DFT results

According to PBEsol, a neutral Ge vacancy (site 2 of 2) in 4H-Ge (P63/mmc) (32-atom cell, from the pure elements) has a defect formation enthalpy ΔH_f of 2.17 eV. At the LDA level, N substituting for O (6-fold site) in Sr2HfTiO6 (I4/m) (16.7% N) shows a net spin magnetisation per cell of 1 μB and a largest local spin magnetic moment μ_spin of 0.252 μB. At the PBEsol level, a germanium substitutional on phosphorus in xenotime yttrium orthophosphate (sublattice concentration 1/6) (remark: doubtful: the moment doesn't fit the electron count, so bands are partly filled on this k-mesh) shows a net spin magnetisation per cell of 0.778 μB and a largest local spin magnetic moment μ_spin of 0.053 μB. According to r²SCAN+rVV10, the (110) surface of RhO2 (P42/mnm) (12.7 Å film) has a N(E) within ~0.2 eV of E_F of 0.705 states/eV per atom. In experiments on bulk ZnSe0.5Te0.5 (alloy, F-43m), the band gap is 2.12 eV. According to PBEsol, the (11-20) face of ordered ZnSe0.5Te0.5 (#156) (thickness t = 4.1 Å) has a calculated band gap of 2.73 eV. According to r2SCAN, a film, in (11-20) orientation, of ordered Mg0.5Zn0.5Se (thickness of about 10 Å, with substitution of the outermost Se by Te) has an electron affinity χ of 3.20 eV. According to PBE+D3(BJ), neutral interstitial copper in Hf4ZrSe9Te (#156) (45-atom supercell) has a N(E) within ~0.4 eV of E_F of 0.167 states/eV per atom. According to PBEsol, the neutral nitrogen vacancy in AlBNAs (#1) (36 atoms per supercell, pure elements as reference) (remark: doubtful: a reported test of magnetic order or of stability may not show what is said of it) has a defect formation enthalpy ΔH_f of 3.94 eV. Measurements on Al2O3 (R-3c) find a band gap of 9.0 eV. At the HSE06@PBE level, alpha-aluminum oxide shows a calculated band gap of 7.68 eV. At the r2SCAN level, Si3Sn2C (#150) shows a hole effective mass (harmonic mean over directions) of 0.372 m_0, a maximum zone-centre vibrational frequency of the computational cell of 748.1 cm-1 and an energy relative to the composition-weighted average of SiSn and SiC in their P-6m2 forms of 127.2 meV/atom. At the r2SCAN level, the (100) face of ZrOSe (#129) (thickness t = 9.1 Å) shows a specific surface energy of 1.00 J m-2. According to GFN1-xTB (tight binding), SnSi2 (#12) has a mean atomic volume of 24.9 Å3/atom. At the TPSS level, cesium germanium triiodide (#127) (remark: doubtful: it includes the strain energy of another functional's geometry) shows a ΔE_f of -0.94 eV/atom. According to PBE, the (11-20) face of Cu2InGaO4 (#164) (thickness t = 6.4 Å) has an ionization potential of 4.91 eV. According to PBE, neutral antisite selenium on the hafnium sublattice in a sheet of ordered Hf0.75Ti0.25Se2 (36-atom supercell) has an electron affinity χ of 5.15 eV. At the PBE level, the (010) face of Co9Cu (#38) (thickness t = 6.3 Å) shows a workfunction of 4.49 eV. According to r2SCAN, InGa2P3 (#36) has an a-axis lattice constant of 3.939 Å, a lattice parameter b of 20.59 Å, a c-axis length of 6.501 Å, a ρ of 4.375 g cm⁻³, a mean nearest-neighbor separation of 2.386 Å and a closest atom–atom distance of 2.353 Å. At the PBE level, the (010) surface of VCo2NiSi2 (P21/m) (5.3 Å film) (remark: doubtful: it includes the strain energy of another functional's geometry) shows a specific surface energy of 2.49 J m-2. At the PBE+D3(BJ) level, the (111) face of ordered Mg0.25Cd0.75 (#221) (thickness t = 10.3 Å) shows a workfunction of 3.93 eV. At the PBE level, a nitrogen substitutional on oxygen (site 4 of 4) in PbGe2SiO8 (#5) (6.25% N doping) shows an a-axis lattice constant of 7.120 Å, a lattice parameter b of 7.151 Å, a c-axis length of 7.760 Å, a mean shortest interatomic distance from the doping site of 1.900 Å and a change in cell volume per atom of 0.556 %. According to LDA, ordered Sc0.6Al0.4N (#71) (remark: doubtful: it includes the strain energy of another functional's geometry) has a ΔE_f of -1.96 eV/atom. At the PBE level, the (110) face of fcc cobalt (thickness t = 12.2 Å) (remark: doubtful) shows a N(E) within ~0.2 eV of E_F of 2.641 states/eV per atom. At the r2SCAN level, CoNi2PdSi8 (#25) shows a N(E) within ~0.4 eV of E_F of 0.191 states/eV per atom and an energy relative to the composition-weighted average of CoNi3Si8 and CoPd3Si8 in their Pmmm forms of 14.40 meV/atom. At the PBEsol level, the (001) surface of rock-salt LiCl (Fm-3m) (10.2 Å film) (remark: doubtful) shows a mean nearest-neighbor separation of 2.485 Å and a closest atom–atom distance of 2.438 Å.